Simulation summary

1. rock salt YSe (Fm-3m, No. 225): LDA (remark: without LO-TO splitting) top optical phonon 222 cm-1
2. Ca4PBiO (I4mm, No. 107): r2SCAN (remark: without LO-TO splitting) top optical phonon 378 cm-1
3. TaNbS5 (Cm, No. 8): MACE-MPA-0 (machine-learned potential) (remark: without LO-TO splitting) top optical phonon 468 cm-1
4. CdZn3S3Se (P3m1, No. 156): PET-MAD-S 1.6+D3(BJ) (machine-learned potential) (remark: without LO-TO splitting) top optical phonon 345 cm-1
5. Mn4ZnO8 (C2/m, No. 12): CHGNet 0.3.0 (machine-learned potential) (remark: without LO-TO splitting) top optical phonon 505 cm-1
6. GaN: PBE (remark: without LO-TO splitting) top optical phonon 654 cm-1; vs measured: highest zone-centre phonon 692 cm⁻¹ (300 K, inelastic x-ray scattering)
7. TaSi7C8 (R3m): SevenNet-0 (machine-learned potential) (remark: without LO-TO splitting) top optical phonon 826 cm-1
8. Cu2InScO4 (P-3m1, No. 164): PBEsol (remark: without LO-TO splitting) top optical phonon 731 cm-1
9. wurtzite SiGe (P63mc, No. 186), +2.4% strain along [11-20], no Poisson relaxation: Tersoff (force field) (remark: without LO-TO splitting) top optical phonon 437 cm-1; vs measured: Si0.5Ge0.5 (diamond-type random alloy, Fd-3m): highest zone-centre phonon 490 cm⁻¹ (film, 300 K, Raman scattering)
10. Zn3STe2 (I4/mmm, No. 139): PET-MAD-S 1.6 (machine-learned potential) (remark: without LO-TO splitting) top optical phonon 296 cm-1
11. HfTi2SiO8 (P2/m, No. 10): SevenNet-l3i5 (machine-learned potential) (remark: without LO-TO splitting) top optical phonon 815 cm-1
12. Ni4TiGeO8 (F-43m, No. 216): rigid-ion Morse (force field) (remark: not the ground state; without LO-TO splitting) top optical phonon 865 cm-1
13. Ca4CSeI2 (C2/m, No. 12): MACE-MPA-0 (machine-learned potential) (remark: without LO-TO splitting) top optical phonon 347 cm-1
14. RuAs4 (P21/c): PBE (remark: without LO-TO splitting) top optical phonon 275 cm-1
15. WMo2C3 (P-6m2, No. 187), at 9 GPa: PET-OMAD-S (machine-learned potential) (remark: without LO-TO splitting) top optical phonon 754 cm-1
16. TaNbP8 (P4/mmm): PET-OMat-S (machine-learned potential) (remark: without LO-TO splitting) top optical phonon 415 cm-1